Calculated properties

[r2SCAN+U] Fe2RhBO6 (Pnma): largest atomic magnetic moment = 3.82 μB, saturation magnetic polarisation J_s = 0.00 T, magnetic energy difference ΔE = E_other − E_FM (lowest-energy other order) = -57 meV per magnetic atom
[r2SCAN] NiAs-type PtBi (P63/mmc): density = 14.58 g/cm³, ΔE vs. competing phases = -54 meV/atom, E_coh = 4.26 eV/atom, N(E_F) = 0.44 per eV per atom
[r2SCAN] Mn2AlSi2 (C2/m), NM calculation: density = 5.05 g/cm³, E_coh = 3.89 eV/atom, N(E_F) = 0.523 per eV per atom
[HSE06] MgRu3Os3Al2Si7 (P-1): calculated lowest direct bandgap = 0.68 eV, calculated E_g (with SOC) = 0.67 eV
[r2SCAN+U] Ba3Fe2O8 (C2/m): shear modulus of elasticity = 28 GPa, tensile modulus = 76 GPa
[HSE06] ZnTaNbO6 (Pbcn): calculated lowest direct bandgap = 4.47 eV
[r2SCAN] (001)-oriented Rh4CdZnTe2 surface (I4/mmm): surface energy per unit area = 0.08 J m-2
[the study of a defect (r2SCAN, against HSE06's band edges, with one trapped carrier's self-interaction removed)] Cu2GaAlO4 (R-3m), nitrogen replacing oxygen (N_O): formation energy of the defect with the Fermi level at mid-gap, under growth conditions that favour it = 2.91 eV
[r2SCAN+rVV10] (10-17)-oriented YSi3 surface (R-3m): work function φ = 4.45 eV
[r2SCAN] Ni4SnSb12 (Im-3): atomic volume = 23.3 Å3/atom
[PBEsol] Ta3Sb5O16 (P-1): shear modulus of elasticity = 71 GPa, tensile modulus = 174 GPa
[r2SCAN+rVV10] Tl2Ca(CN2)2 (P-3m1): shear modulus of elasticity = 11 GPa, tensile modulus = 29 GPa
[r2SCAN] (11-20)-oriented IrPt3Sn4 surface (P-3m1): work function φ = 4.70 eV
[r2SCAN+rVV10] SiAs4Te7 (P-3m1): net spin moment = 0.00 Bohr magnetons per atom
[r2SCAN] X1-Lu2SiO5: atomic volume = 12.2 Å3/atom; vs experiment: volume 12.04 Å³/atom (diffraction)
[RPBE] (51-1)-oriented MnPd8Cu2 surface (C2/m): ΔE_H (RPBE) = -0.31 eV